Simulation summary

[GGA-PBE] CaF2-type CoSi₂(111) surface, 9.2 Å thick film: work function φ = 5.1 eV; vs experiment: CoSi2 (Fm-3m): work function 4.62 eV (polycrystal)
[LAK] SnHfSrBaO₆ (I4̄, #82): effective mass of electrons = 0.40 mₑ
[GGA-PBE] Hf₃Si₃N₈ (R3, #146), carbon incorporated on the nitrogen sublattice (next to 3 Si), 12.5% C doping: total spin moment per cell = 1 μ_B, maximum site-projected spin moment = 0.423 μ_B
[LAK] PtRb₂I₆ (Fm3̄m, #225): average volume per atom = 41 Å^3/atom; vs experiment: volume 39.20 Å³/atom (diffraction)
[rVV10] AlInGa4N6 (Cmm2) (remark: doubtful): harmonic average of the effective mass of holes over crystal directions = 0.998 mₑ
[MACE-MPA-0 (machine-learned potential)] In₂GeSiO₇ (Cm, #8), neutral oxygen vacancy (site 3 of 5), 33 atoms per supercell, pure elements as reference: formation enthalpy = 4.1 eV
[DFT-LDA] ordered Hf₀.₈Zr₀.₂Se₂ (C2/m, #12), two-dimensional crystal, 1-layer: harmonic average of the effective mass of holes over crystal directions = 0.171 mₑ
[GGA-PBEsol] AgCuS (Cmcm), (100) surface, 5.9 Å film: EA = 3.8 eV